DFT results

WB (#187)
functional: DFT-PBE
V/N: 11.5 A^3/atom
experiment: WB (I41/amd): volume 10.27 Å³/atom (diffraction)

Ba3FeTe2I4 (P42/m)
functional: r2SCAN+rVV10
heat of formation: -1.61 eV/atom